compound & symmetry & system & functional & result & measured \\
\hline
monoclinic CdClO2Sb(110) & P21/m, #11 & 13.2 Å thick film & r²SCAN+rVV10 & electron affinity χ 3.54 eV & - \\
hexagonal Co9Fe & P-6m2, #187 & point defect C_Co (site 2 of 5), with 11.1% carbon & HISS & electronic DOS in a window of about ±0.4 eV centered on the Fermi energy 0.220 states/eV per atom; electron spin polarization in an energy window around EF -9.46 %; total spin magnetic moment of the cell 18.35 μB; maximum local spin moment 3.355 μB & - \\
tetragonal AuNiTaTi(110) & P4mm, #99 & 6.7 Å thick film & HISS & work function 4.60 eV & - \\
cubic CrNb(110) & Pm-3m, #221 & 4.3 Å thick film & DFT-PBEsol & electronic DOS in a window of about ±0.2 eV centered on the Fermi energy 1.360 states/eV per atom; electron spin polarization in an energy window around EF -2.99 %; maximum local spin moment 1.341 μB & - \\
L21 AlCo2Ti & - & point defect Cr_Ti, 1-in-8 replacement & MS0 & electronic DOS in a window of about ±0.4 eV centered on the Fermi energy 0.338 states/eV per atom; electron spin polarization in an energy window around EF 79.33 %; total spin magnetic moment of the cell 10 μB; maximum local spin moment 1.816 μB & - \\
cubic ILi & Fm-3m, #225 & - & GW (G₀W₀@r²SCAN) & calculated band gap Eg 6.33 eV & optical gap = 5.94 eV (lowest exciton peak) \\
CaAu2Al & Pnma & Zn substituting for Al, 1 in 8 & DFT-PBEsol & substitutional energy 0.44 eV & - \\
tetragonal AuFe2Zr3 & P4/mmm, #123 & - & DFT-PBEsol & bulk modulus K 159 GPa & - \\